When Ca₂Tl₃Al (Cm) is calculated with MACE-MPA-0 (machine-learned potential) (remark: without LO-TO splitting), the highest zone-center phonon frequency is 215 cm⁻¹.
When 2H delafossite YCuO₂ (-1.6% uniaxial strain along [0001]) is calculated with r2SCAN meta-GGA, the mean transverse strain is 0.590 %.
When K₂ScO₆Cl (Fm3̄m) is calculated with GW (G0W0 from HSE06), the theoretical smallest direct gap is 3.559 eV.
We ran PBEsol on HSE06 bands+SOC on wurtzite zinc selenide (P6₃mc) (+3.6% shear strain between [11-20] and [1-100]) and found that its electron mobility at 300 K (mean over directions) is 743.4 cm²/(V s) and its hole mobility at 300 K (mean over directions) is 79.29 cm²/(V s). Measurements on unstrained ZnSe (F-43m) find an electron mobility of 600 cm²/(V s) (295 K). Measurements on unstrained ZnSe (phase not stated) find a hole mobility of 28 cm²/(V s) (300 K, zincblende and wurtzite not distinguished).
When ZrNb₂CN₂ (I4mm) is calculated with rMS-RPBEl, the density of states within about 0.2 eV of the Fermi level is 0.311 states/eV per atom.
We ran PET-OMat-S (machine-learned potential) on Ca₂RhNiZn (Imm2) and found that its shear modulus (Hill average) is 28.58 GPa, its Young's modulus (Hill average) is 74.95 GPa, its Poisson's ratio (Hill average) is 0.311, its longitudinal speed of sound in a polycrystal is 4.517 km/s, its transverse speed of sound in a polycrystal is 2.365 km/s and its elastic Debye temperature is 290.4 K.
We ran SevenNet-0 (machine-learned potential) on AgHg2GaO4 (I-42m) and found that its volume is 16.3 Å³ per atom.
When Ni₂CuAl (Pmmm) is calculated with LAK, the density of states within about 0.2 eV of the Fermi level is 0.347 states/eV per atom and the mean Fermi velocity is 5.394 10⁵ m/s.
When CdSnSSe (P6̄m2) (on the lattice of CdPbSSe) is calculated with rev-vdW-DF2 (remark: doubtful: the gap is so narrow that the bands may be crossed or inverted), the theoretical band gap is 0.05 eV.
When ZnPb₄S₂Te₃ (R3m) is calculated with DFT-LDA, the theoretical band gap is 0.17 eV.
We ran r2SCAN meta-GGA on CoPtSi₂ (Pmc2₁) and found that its theoretical band gap is 0.00 eV.
When Cs4SiGeS6 (Cm) (at 2 GPa) is calculated with HSE06 hybrid DFT, the lattice constant a is 13.44 Å, the lattice constant b is 7.005 Å, the lattice constant c is 9.721 Å, the density is 3.634 g/cm³, the mean distance to the nearest neighbour is 2.553 Å and the shortest distance from Ge to its first shell of neighbours is 2.148 Å.